Simulation summary

CsYCdSe3 in Cmcm, +2% biaxial strain in the (010) plane | DFT-PBE | volume 33.8 Å³/atom; vs measured: unstrained CsYCdSe3 (Cmcm): volume = 30.91 Å³/atom (153 K, diffraction)
GeBi2Se2Te2, sheet, -2% uniaxial strain in its plane, at right angles to a shortest lattice vector | PW91 | calculated band gap 0.00 eV
ordered Al0.2Ga0.8 in P4/nbm, lattice fixed to that of InGa4 | DFT-PBEsol | mean distance to the nearest neighbour 2.738 Å
ZrSnSSe3 in P3m1, +2% (0001) biaxial strain, out-of-plane dimension fixed | PBE+D3(BJ) | energy relative to the unstrained cell 8.167 meV/atom | mean in-plane stress, positive in tension 2.608 GPa
wurtzite Si0.5Ge0.5, +2% uniaxial deformation along [1-100], cell otherwise fixed | Tersoff (force field) (remark: without LO-TO splitting) | top optical phonon 439 cm-1; vs measured: Si0.5Ge0.5 (diamond-type random alloy, Fd-3m): highest zone-centre phonon = 490 cm⁻¹ (film, 300 K, Raman scattering)
VTiCN in R3m, +2% uniaxial deformation along [1-100] | GFN1-xTB (tight binding) | volume 8.8 Å³/atom
Al2B4N5As in P3m1 | MACE-MPA-0 (machine-learned potential) (remark: doubtful: it includes the strain energy of another functional's geometry) | energy of formation -0.65 eV/atom
ordered AlSe0.5S0.5 in P-6m2, +4.5% (0001) biaxial strain | HSE06@PBE | calculated band gap 1.73 eV